La3In in P63/mmc, -3.6% biaxial strain in the (10-10) plane, other dimensions held by PET-OMat-S (machine-learned potential) -> energy relative to the unstrained cell 23.45 meV/atom, mean in-plane stress, positive in tension -3.500 GPa
CuAu-I ordered GaInAs2 in P-4m2, -0.5% biaxial strain in the (001) plane by DFT-r2SCAN -> calculated band gap 0.31 eV; vs expt.: Ga0.5In0.5As (alloy, F-43m): band gap = 0.72 eV (polycrystal, 300 K, direct, n = 5e16 to 2.5e18 cm-3, photoconductivity)
HgCs2PBr6 in P4/mmm, tetragonal by MS2 -> calculated band gap 0.00 eV
B2 AlNi by DFT-PBEsol -> density of states within about 0.2 eV of the Fermi level 0.414 states/eV per atom, mean Fermi velocity 7.342 10⁵ m/s
hcp Ta in P63/mmc by EAM (force field) (remark: doubtful: it relaxed to a cell whose proportions differ from the given one's by over 8%) -> volume 17.7 Å³/atom; vs expt.: Ta (P-421m): volume = 18.41 Å³/atom (diffraction)
tin oxide SnO2 in P6_222, hexagonal by DFT-HSE06 -> calculated band gap 3.66 eV; vs expt.: SnO2 (P42/mnm): band gap = 3.54 eV
Al2GaPAs2 in P3m1, trigonal, under 1.5 GPa by DFT-PBEsol -> lattice constant a 3.936 Å, lattice constant c 9.647 Å, density 3.907 g/cm³, mean distance to the nearest neighbour 2.393 Å, shortest distance from P to its first shell of neighbours 2.349 Å, longest distance from P to its first shell of neighbours 2.386 Å
molybdenum nitride MoN in P6_3/mmc, hexagonal by DFT-PBE -> density of states within about 0.2 eV of the Fermi level 0.376 states/eV per atom
tungsten chloride WCl6 in Im-3m, cubic by HSE06@PBE -> calculated smallest direct gap 3.402 eV
europium manganese antimonide EuMnSb2 in I4/mmm, tetragonal by PET-OMat-S (machine-learned potential) (remark: not the ground state) -> shear modulus (Hill average) 24.88 GPa, Young's modulus (Hill average) 50.08 GPa, elastic constant C11 57.36 GPa, elastic constant C12 14.61 GPa, elastic constant C13 0.06 GPa, elastic constant C33 25.57 GPa
iron cobalt silicide Fe3Co3Si2 in R3m, rhombohedral, under biaxial strain of -3% in the (0001) plane by WC -> net magnetic moment 1.27 μB/atom; vs expt.: unstrained Fe1.5Co1.5Si (alloy, Fm-3m): saturation moment per atom = 1.405 μB (1.8 K, SQUID magnetometry)
rubidium niobium sulfide RbNbS3 in Amm2, orthorhombic by SevenNet-l3i5 (machine-learned potential) -> volume 25.3 Å³/atom